{"formula": "Nb1 Pt2", "sg": "Immm, no. 71", "case": "-0.8% biaxial strain in the (001) plane", "xc": "SOGGA11", "V/N [Å^3/atom]": 16, "experiment": "unstrained Nb1 Pt2 (Immm): volume 15.60 Å³/atom (diffraction)"}
{"formula": "K1 La1 Rb1 Te4 Y1", "sg": "P2/m, no. 10", "xc": "MACE-MPA-0 (machine-learned potential)", "V/N [Å^3/atom]": 39}
{"formula": "c-TiS₂", "case": "-2.25% biaxial strain in the (110) plane", "xc": "PET-MAD-S 1.6+D3(BJ) (machine-learned potential)", "V/N [Å^3/atom]": 18, "experiment": "unstrained TiS2 (C2/m): volume 39.12 Å³/atom (diffraction)"}
{"formula": "Hg1 Pb1 S2", "sg": "P-4m2, no. 115", "case": "at 0.5 GPa", "xc": "PET-OMAD-S (machine-learned potential)", "V/N [Å^3/atom]": 29}
{"formula": "Ti5 W1 Zn2", "sg": "I4/mmm, no. 139", "xc": "rev-vdW-DF2", "V/N [Å^3/atom]": 16}
{"formula": "Ga1 Na1 Si1", "sg": "P6₃/mmc, no. 194", "xc": "HSE06 hybrid DFT", "V/N [Å^3/atom]": 23}
{"formula": "Al1 Li1 O6 Sn2", "sg": "R3, no. 146", "xc": "SevenNet-l3i5 (machine-learned potential)", "V/N [Å^3/atom]": 11}
{"formula": "C1 Mo2 Zr1", "sg": "Cmmm, no. 65", "xc": "SG4", "V/N [Å^3/atom]": 15}
{"formula": "Ta3 V1 W4", "sg": "P4/mmm, no. 123", "xc": "PET-OMAD-S (machine-learned potential)", "V/N [Å^3/atom]": 16}
{"formula": "Al1 S1", "sg": "P6₃/mmc, no. 194", "case": "at 1.5 GPa", "xc": "optPBE-vdW", "V/N [Å^3/atom]": 22}
{"formula": "Hg1 Mg3 Mn2 S6", "sg": "P3m1, no. 156", "xc": "r2SCAN+rVV10", "remark": "not the ground state", "V/N [Å^3/atom]": 23}
{"formula": "Al1 Mo1", "sg": "Cmcm, no. 63", "xc": "optB88-vdW", "V/N [Å^3/atom]": 15}
{"formula": "NbV2C", "sg": "Cmcm", "xc": "optB88-vdW", "V/N [Å^3/atom]": 12}
{"formula": "Zr5Hg", "sg": "P4/mmm", "xc": "HSE06 hybrid DFT", "V/N [Å^3/atom]": 23}
{"formula": "Co4 Cu1 Ni1", "sg": "F-43m, no. 216", "xc": "r2SCAN+rVV10", "V/N [Å^3/atom]": 11}
{"formula": "Cu1 Pt1 Ti4", "sg": "P4/mmm, no. 123", "xc": "DFT (PBEsol)", "V/N [Å^3/atom]": 15}
{"formula": "Ca1 O2", "sg": "Immm, no. 71", "case": "at 2.5 GPa", "xc": "vdW-DF-cx", "V/N [Å^3/atom]": 12}
{"formula": "Mo2 Nb1 Ta3 W2", "sg": "I4mm, no. 107", "xc": "MACE-MPA-0 (machine-learned potential)", "V/N [Å^3/atom]": 17}
{"formula": "Ag1 Cu1 Si1 Te4 Zn1", "sg": "I-4, no. 82", "xc": "SOGGA", "V/N [Å^3/atom]": 27}
{"formula": "Cd3 Mg1 S2 Se2", "sg": "R3m, no. 160", "case": "at 1.5 GPa", "xc": "vdW-DF3-opt1", "V/N [Å^3/atom]": 25}
{"formula": "Al2 In1 Lu1 O6", "sg": "P-3m1, no. 164", "xc": "r2SCAN+rVV10", "V/N [Å^3/atom]": 11}
{"formula": "Ag1 Cu4", "sg": "I4/m, no. 87", "xc": "PET-OMAD-S (machine-learned potential)", "V/N [Å^3/atom]": 12}
{"formula": "Al3 Ge2 Pt1 Zr3", "sg": "P-62m, no. 189", "xc": "DFT (PBEsol)", "V/N [Å^3/atom]": 17}
{"formula": "Al4AuCu", "sg": "I422", "xc": "PET-MAD-S 1.6 (machine-learned potential)", "V/N [Å^3/atom]": 16}
{"formula": "Ir4PdPt3", "sg": "I4/mmm", "xc": "r2SCAN+rVV10", "V/N [Å^3/atom]": 15}
{"formula": "S1 Sn1", "sg": "P3m1, no. 156", "xc": "rev-vdW-DF2", "remark": "doubtful: it relaxed to a cell whose proportions differ from the given one's by over 8%", "V/N [Å^3/atom]": 27, "experiment": "S1 Sn1 (Pnma): volume 24.31 Å³/atom (diffraction)"}
{"formula": "Ag2 S1 Se3 Si1 Sr1", "sg": "P1, no. 1", "xc": "MACE-MPA-0 (machine-learned potential)", "V/N [Å^3/atom]": 24}
{"formula": "Mo1 Nb1 Si4 V2", "sg": "Pmm2, no. 25", "xc": "TPSS", "V/N [Å^3/atom]": 14}
{"formula": "Ge4TeSeS4", "sg": "P1", "xc": "HSE06 hybrid DFT", "remark": "doubtful: it relaxed to a cell whose proportions differ from the given one's by over 8%", "V/N [Å^3/atom]": 35}
{"formula": "Hg1 P2", "sg": "Pna2₁, no. 33", "case": "+0.75% uniaxial strain along [001]", "xc": "DFT (PBEsol)", "V/N [Å^3/atom]": 23}
{"formula": "Ag1 In2 Li1 Te4", "sg": "I-4, no. 82", "xc": "PET-OMAD-S (machine-learned potential)", "V/N [Å^3/atom]": 33}
{"formula": "Ag1 Ba1 Mg1", "sg": "I4/mmm, no. 139", "xc": "rSCAN", "V/N [Å^3/atom]": 32}